r²SCAN run on BaLaCu4 in P6/mmm finished: lowest zone-center optical phonon frequency (negative if imaginary) = 50.04 cm^-1, e-ph resistivity at 300 K (I ∥ ab) = 27.89 uOhm cm, phonon resistivity ρph parallel to c at T = 300 K = 91.38 uOhm cm, electron-phonon coupling constant λ = 0.486, average distance an electron travels between collisions at 300 K = 4.718 nm
PET-OMat-S (machine-learned potential) run on Pt2TiSr in Cmmm finished: volume = 20.2 Å³ per atom
HSE run on SnZnCl6 in R-3 finished: calculated electronic band gap = 3.15 eV
HSE run on Zn2SrRbKSe4 in Cm finished: calculated electronic band gap = 2.59 eV
OFR2 run on ScCoC2 in Amm2 finished: density of states N(E) averaged over approximately EF ± 0.2 eV = 0.395 states/eV per atom, average vF = 2.697 10⁵ m/s
HSE run on AuNiAg4 in P4/mmm, lattice fixed to that of Rh4NiAu (remark: without LO-TO splitting) finished: highest-frequency Γ mode without LO–TO splitting = 291 cm^-1
r²SCAN run on BaCa4Mg in P4/mmm finished: density of states N(E) averaged over approximately EF ± 0.4 eV = 1.092 states/eV per atom
RPA@r2SCAN run on AgPtTi in I4mm finished: ΔEf = -0.51 eV/atom
r²SCAN run on ScCoFeGe2 in F222 (remark: doubtful: a missing or small moment may come from starting with too little spin, or none) finished: unit-cell edge length a = 5.494 Å, lattice parameter b = 5.496 Å, lattice parameter c = 9.712 Å, ρ_calc = 6.908 g cm⁻³, average nearest-neighbour interatomic distance = 2.426 Å, avg. distance from Fe to its 4 NNs = 2.280 Å
PET-OMAD-S (machine-learned potential) run on Li3ClIBr in Cc finished: incompressibility = 20 GPa
HSE run on trigonal barium disilicide, at 2 gigapascals finished: density of states N(E) averaged over approximately EF ± 0.2 eV = 0.217 states/eV per atom
SevenNet-0 (machine-learned potential) run on AgPtCaGe2 in I-4m2 (remark: without LO-TO splitting) finished: highest-frequency Γ mode without LO–TO splitting = 209 cm^-1
PET-OMat-S (machine-learned potential) run on Ni4Pt2CoFe in C222 finished: incompressibility = 115 GPa
r²SCAN run on ordered TaAs0.75P1.25 in P1 finished: ΔEf = -0.65 eV/atom
optPBE-vdW run on AlAu3 in P4/mmm (remark: doubtful) finished: average vF = 10.48 10⁵ m/s
r²SCAN run on ZrSi4C5 in P3m1 finished: ΔEf = -0.20 eV/atom
LDA run on wurtzite beryllium sulfide finished: volume = 13.9 Å³ per atom
r2SCAN+SOC run on HgBa4 in I4/m finished: density of states N(E) averaged over approximately EF ± 0.2 eV = 1.158 states/eV per atom
r²SCAN run on CsCl-type barium telluride, -1.5% equibiaxial strain in (001), other strain components zero finished: calculated minimum direct band gap = 1.393 eV
LDA run on ScAg2Si2 in I4/mmm finished: density of states N(E) averaged over approximately EF ± 0.2 eV = 0.291 states/eV per atom
r2SCAN+D3(BJ) run on MoTiS4 in R3m, uniaxial strain ∥ [1-100]: -2.4%, transverse dimensions constant (remark: without LO-TO splitting) finished: highest-frequency Γ mode without LO–TO splitting = 463 cm^-1
vdW-DF-cx run on Pb3SiGe4 in R3m (remark: doubtful: it includes the strain energy of another functional's geometry) finished: ΔEf = 0.25 eV/atom
GGA-PBEsol run on cinnabar-type mercury selenide finished: volume = 25.3 Å³ per atom; vs measured: HgSe (F-43m): volume = 27.98 Å³/atom (diffraction)
rVV10 run on Ag3CuTl4S4 in I-42m (remark: doubtful: the gap is so narrow that the bands may be inverted) finished: directionally averaged hole effective mass (harmonic mean) = 0.830 m_0